DFT-PBEsol run on GaInP2 (space group Pmc2_1, #26) (remark: without LO-TO splitting) finished: highest-frequency Γ mode without LO–TO splitting = 366 1/cm; vs measured: GaInP2 (alloy, F-43m): highest zone-centre phonon 372 cm⁻¹ (infrared transmission)
PET-OMAD-S (machine-learned potential) run on GaIn4Sb5 (space group Imm2, #44) (remark: without LO-TO splitting) finished: highest-frequency Γ mode without LO–TO splitting = 197 1/cm
DFT-PBEsol run on BaSi2 (space group P6/mmm) (remark: without LO-TO splitting) finished: highest-frequency Γ mode without LO–TO splitting = 438 1/cm; vs measured: BaSi2 (orthorhombic, Pnma): highest zone-centre phonon 486 cm⁻¹ (film, Raman microscopy)
PET-MAD-S 1.6+D3(BJ) (machine-learned potential) run on AlRbS4Zn2 (space group I-42m, #121) (remark: without LO-TO splitting) finished: highest-frequency Γ mode without LO–TO splitting = 465 1/cm
DFT-PBEsol run on Nb4Rh (space group R-3m, #166) (remark: without LO-TO splitting) finished: highest-frequency Γ mode without LO–TO splitting = 233 1/cm
DFT-PBEsol run on BLiO3Zn (space group P-1, #2) (remark: without LO-TO splitting) finished: highest-frequency Γ mode without LO–TO splitting = 1276 1/cm
PET-MAD-S 1.6 (machine-learned potential) run on C3N3Ti5W (space group P4mm, #99) (remark: without LO-TO splitting) finished: highest-frequency Γ mode without LO–TO splitting = 626 1/cm
DFT-PBEsol run on Mg2MoO8Sc2W (space group C2/m, #12), +1.5% uniaxial strain along [010] (remark: not the ground state; without LO-TO splitting) finished: highest-frequency Γ mode without LO–TO splitting = 660 1/cm
PET-OMat-S (machine-learned potential) run on Hg5Mg3S6Se2 (space group P3m1, #156) (remark: without LO-TO splitting) finished: highest-frequency Γ mode without LO–TO splitting = 362 1/cm
MACE-MPA-0 (machine-learned potential) run on Ag2CaSi4SrZn2 (space group C222, #21) (remark: without LO-TO splitting) finished: highest-frequency Γ mode without LO–TO splitting = 410 1/cm
DFT-PBEsol run on barium metaniobate (space group Pbam, #55) (remark: without LO-TO splitting) finished: highest-frequency Γ mode without LO–TO splitting = 820 1/cm
DFT-PBEsol run on Ba4STe3 (space group Pm-3m, #221) (remark: without LO-TO splitting) finished: highest-frequency Γ mode without LO–TO splitting = 118 1/cm